At the PBEsol level, La2Ru2SnSi [P4mm] shows a mean atomic volume of 22.5 Å³ per atom.
At the PBEsol level, BaMn2NP [Cmcm, No. 63] (pressurized to 5 GPa) (remark: not the ground state) shows a mean atomic volume of 14.0 Å³ per atom.
According to PET-OMat-S (machine-learned potential), In4PSb3 [R3m] has a mean atomic volume of 33.9 Å³ per atom.
According to r2SCAN, TiNi3Si2 [P-6m2, No. 187] has a mean atomic volume of 12.1 Å³ per atom.
According to MACE-MPA-0 (machine-learned potential), aluminum tantalate (AlTaO4) [P2_1/c, No. 14] has a mean atomic volume of 10.4 Å³ per atom. In experiments on AlTaO4 (C2/m), the volume is 11.73 Å³/atom (diffraction).
At the PBEsol level, AuIF6 [R-3, No. 148] shows a mean atomic volume of 21.1 Å³ per atom.
According to r2SCAN, PbNbNO2 [P4/mmm, No. 123] (pressurized to 12 GPa) has a mean atomic volume of 12.7 Å³ per atom.
At the HSE06+D3 level, Sn2PtS3Se3 [P3m1, No. 156] (uniaxially strained by -1% along [1-100]) shows a mean atomic volume of 23.1 Å³ per atom.